Simulation summary

* Sc2InGa2N5 in R-3m: LAK calculated band gap 2.26 eV
* cubic caesium silver antimony bromide, -1% biaxial strain in the (001) plane: AM05 calculated band gap 0.69 eV [measured: unstrained Cs2AgSbBr6 (double perovskite, Fm-3m): band gap 1.64 eV (indirect)]
* AlB3P4 in P-43m, cubic, +1.5% uniaxial strain along [111]: DFT-HSE06 calculated band gap 1.53 eV
* NbTiCrN3 in P3m1, trigonal: TPSS calculated band gap 0.00 eV
* SrTi3O6 in P4/mmm: DFT-PBEsol calculated band gap 0.00 eV
* Pb3S2Se in I4/mmm, tetragonal, +1.5% uniaxial strain along [001]: HSE06@PBE calculated band gap 0.76 eV
* Zn3Be3S4Se2 in Cm, monoclinic, +0.5% uniaxial strain along [001]: HSE06@PBE calculated band gap 3.93 eV
* Sn2Cd2S3Te in P3m1, trigonal, on the lattice of Cd2Zn2S3Te: optB88-vdW calculated band gap 0.00 eV
* Ga4TeSeS2 in P3m1: PBE+D3(BJ) (remark: doubtful: the gap is so narrow that the bands may be crossed or inverted) calculated band gap 0.07 eV
* GaHg2Ni3 in P4/mmm, tetragonal, +1.5% uniaxial strain along [110]: DFT-PBEsol calculated band gap 0.00 eV
* ordered Mg0.375Zn0.625O in Pm, monoclinic: PW91 calculated band gap 1.65 eV
* cadmium dibromide (CdBr2), freestanding sheet: DFT-HSE06 calculated band gap 4.21 eV
* WSO6 in P4/mmm, tetragonal: SCAN calculated band gap 0.00 eV
* ordered In0.5Ga0.5S in R3m, rhombohedral: GW (G0W0 from PBEsol) calculated band gap 1.83 eV
* 4H-germanium in P63/mmc, hexagonal, +4.5% biaxial strain in the (0001) plane: DFT-HSE06 calculated band gap 0.00 eV
* polar orthorhombic zirconium(IV) oxide: DFT (LDA) calculated band gap 3.75 eV [measured: ZrO2 (phase not stated): band gap 5.8 eV (indirect)]
* Al4HfNbC5 in R3m, on the lattice of Al4HfZrC5: revTPSS calculated band gap 0.00 eV
* cristobalite-type boron arsenate in I-4, tetragonal, +1.5% biaxial strain in the (001) plane: PBE+D3(BJ) calculated band gap 4.18 eV
* Fe4NiMgO8 in R3m, rhombohedral, -2.4% biaxial strain in the (0001) plane, other dimensions held: DFT-PBEsol (remark: not the ground state; doubtful) calculated band gap 0.00 eV [measured: Fe4NiMgO8 (alloy, Fd-3m): band gap 1.85 eV (nanostructure, diffuse reflectance)]
* ordered TiSi0.75Ge0.25 in P2/m, monoclinic, at 10 GPa: LAK calculated band gap 0.00 eV
* VCo3N in Pm-3m: LAK calculated band gap 0.00 eV
* BiSbTe3, freestanding sheet, +3% biaxial strain in its plane: PBE+D3 calculated band gap 0.44 eV
* Cr2MgTe4 in Fd-3m, cubic, at 5 GPa: DFT-HSE06 calculated band gap 0.53 eV
* MnPtNi6 in P4/mmm, at 10 GPa: DFT-PBE calculated band gap 0.00 eV
* ZrWC in P3m1, -2.25% biaxial strain in the (11-20) plane, other dimensions held: RPBE calculated band gap 0.00 eV
* InAg in P-3m1, trigonal, +2% biaxial strain in the (0001) plane: r2SCAN+SOC calculated band gap 0.00 eV
* 4H-germanium carbide: GW (G0W0 from PBE) calculated band gap 2.87 eV
* Ge3N4 in P31c: HSE06@PBE calculated band gap 3.72 eV
* PtSnSe4, freestanding sheet: DFT-PBE calculated band gap 0.84 eV
* PbSiGe2 in P-4m2, tetragonal: DFT (LDA) calculated band gap 0.00 eV
* Li2TaNbO6 in C2: DFT-r2SCAN calculated band gap 4.25 eV
* NbTaLiNaO6 in R3, rhombohedral: DFT-PBEsol calculated band gap 4.18 eV